NbHfB4 (space group Pmmm, #47) / DFT (PBEsol) / longitudinal speed of sound in a polycrystal: 8.072 km/s / transverse speed of sound in a polycrystal: 5.093 km/s / elastic Debye temperature: 790.8 K
AlSb (space group F-43m, #216), +1.5% uniaxial strain along [001] / DFT (PBEsol) / longitudinal speed of sound in a polycrystal: 4.652 km/s / transverse speed of sound in a polycrystal: 2.627 km/s / elastic Debye temperature: 282.1 K; vs experiment: unstrained AlSb (F-43m): longitudinal speed of sound 4.85 km/s (298 K), transverse speed of sound 2.84 km/s, Debye temperature 292 K (referred to 0 K)
BeHgS2 (space group R3m), +2.4% uniaxial strain along [0001] / DFT (PBEsol) / longitudinal speed of sound in a polycrystal: 4.278 km/s / transverse speed of sound in a polycrystal: 2.274 km/s / elastic Debye temperature: 281.9 K
zinc-blende ZnS (space group F-43m, #216), +6.75% shear strain between [001] and [110] / DFT (PBEsol) / longitudinal speed of sound in a polycrystal: 5.434 km/s / transverse speed of sound in a polycrystal: 2.852 km/s / elastic Debye temperature: 355.1 K; vs experiment: unstrained ZnS (F-43m): longitudinal speed of sound 5.398 km/s (295 K, Voigt-Reuss-Hill average of measured elastic constants), transverse speed of sound 2.776 km/s (295 K, Voigt-Reuss-Hill average of measured elastic constants); unstrained ZnS (zincblende, F-43m): Debye temperature 315 K
L12 TaIr3 (space group Pm-3m) / PET-OMAD-S (machine-learned potential) / longitudinal speed of sound in a polycrystal: 5.269 km/s / transverse speed of sound in a polycrystal: 3.091 km/s / elastic Debye temperature: 417.1 K
Cd2SSe (space group P-4m2), -2.4% biaxial strain in the (001) plane / DFT (PBEsol) / longitudinal speed of sound in a polycrystal: 3.879 km/s / transverse speed of sound in a polycrystal: 1.696 km/s / elastic Debye temperature: 192.3 K
K4HCl3 (space group Pm-3m, #221) / DFT (PBEsol) / longitudinal speed of sound in a polycrystal: 4.123 km/s / transverse speed of sound in a polycrystal: 2.330 km/s / elastic Debye temperature: 251.3 K
InAlN2 (space group Cm, #8) / DFT (PBEsol) / longitudinal speed of sound in a polycrystal: 6.994 km/s / transverse speed of sound in a polycrystal: 3.778 km/s / elastic Debye temperature: 536.6 K
Li4Zn4AsP3 (space group P-43m) / DFT (PBEsol) / longitudinal speed of sound in a polycrystal: 5.834 km/s / transverse speed of sound in a polycrystal: 3.594 km/s / elastic Debye temperature: 472.0 K
luzonite-type Ga3InP4 (space group P-43m, #215) / DFT (PBEsol) / longitudinal speed of sound in a polycrystal: 5.683 km/s / transverse speed of sound in a polycrystal: 3.250 km/s / elastic Debye temperature: 387.6 K
AgMo3 (space group Pm-3n, #223) / MACE-MPA-0 (machine-learned potential) / longitudinal speed of sound in a polycrystal: 5.881 km/s / transverse speed of sound in a polycrystal: 2.494 km/s / elastic Debye temperature: 333.3 K
zinc-blende CdTe (space group F-43m, #216) / DFT-LDA / longitudinal speed of sound in a polycrystal: 3.314 km/s / transverse speed of sound in a polycrystal: 1.582 km/s / elastic Debye temperature: 164.9 K; vs experiment: longitudinal speed of sound 3.4 km/s (zincblende, 300 K), transverse speed of sound 1.7 km/s (zincblende, 300 K), Debye temperature 158 K
D03 WTa3 / DFT (PBEsol) / longitudinal speed of sound in a polycrystal: 4.364 km/s / transverse speed of sound in a polycrystal: 2.080 km/s / elastic Debye temperature: 270.5 K
Hf2MgB6 (space group R-3m) / DFT (PBEsol) / longitudinal speed of sound in a polycrystal: 7.739 km/s / transverse speed of sound in a polycrystal: 4.999 km/s / elastic Debye temperature: 766.0 K
rock-salt PbSe (space group Fm-3m, #225) / DFT-LDA / longitudinal speed of sound in a polycrystal: 3.455 km/s / transverse speed of sound in a polycrystal: 1.922 km/s / elastic Debye temperature: 210.6 K; vs experiment: longitudinal speed of sound 3220 m/s (NaCl type), transverse speed of sound 1760 m/s (NaCl type), Debye temperature 138 K (200 K, calorimetric)
L12 Ag3Au (space group Pm-3m) / DFT (PBEsol) / longitudinal speed of sound in a polycrystal: 3.728 km/s / transverse speed of sound in a polycrystal: 1.659 km/s / elastic Debye temperature: 218.2 K
B2 RuSi / DFT (PBEsol) / longitudinal speed of sound in a polycrystal: 7.099 km/s / transverse speed of sound in a polycrystal: 3.703 km/s / elastic Debye temperature: 534.0 K
Al2TiB6 (space group R-3m, #166) / DFT-LDA / longitudinal speed of sound in a polycrystal: 10.73 km/s / transverse speed of sound in a polycrystal: 6.418 km/s / elastic Debye temperature: 1048 K
Zn4TeSe3 (space group P-43m, #215) / DFT (PBEsol) / longitudinal speed of sound in a polycrystal: 4.222 km/s / transverse speed of sound in a polycrystal: 2.243 km/s / elastic Debye temperature: 259.5 K
zinc-blende BeS / PET-OMAD-S (machine-learned potential) / longitudinal speed of sound in a polycrystal: 8.552 km/s / transverse speed of sound in a polycrystal: 5.098 km/s / elastic Debye temperature: 694.4 K
NaCl-type SrO / SevenNet-l3i5+D3(BJ) (machine-learned potential) / longitudinal speed of sound in a polycrystal: 5.702 km/s / transverse speed of sound in a polycrystal: 3.387 km/s / elastic Debye temperature: 432.8 K; vs experiment: longitudinal speed of sound 5.77 km/s (rock salt, polycrystal), transverse speed of sound 3.43 km/s (rock salt, polycrystal), Debye temperature 438.1 K (rock salt, 298 K, from elastic constants, Hill average of single-crystal elastic constants, ultrasonic pulse)
NiBe (space group Pm-3m, #221) / DFT (PBEsol) / longitudinal speed of sound in a polycrystal: 7.124 km/s / transverse speed of sound in a polycrystal: 3.918 km/s / elastic Debye temperature: 633.9 K
GaInLi2Te4 (space group I-4, #82) / DFT-LDA / longitudinal speed of sound in a polycrystal: 3.079 km/s / transverse speed of sound in a polycrystal: 1.565 km/s / elastic Debye temperature: 168.7 K
Cu3Au-type SnNi3 / PET-OMAD-S (machine-learned potential) / longitudinal speed of sound in a polycrystal: 5.382 km/s / transverse speed of sound in a polycrystal: 2.914 km/s / elastic Debye temperature: 418.0 K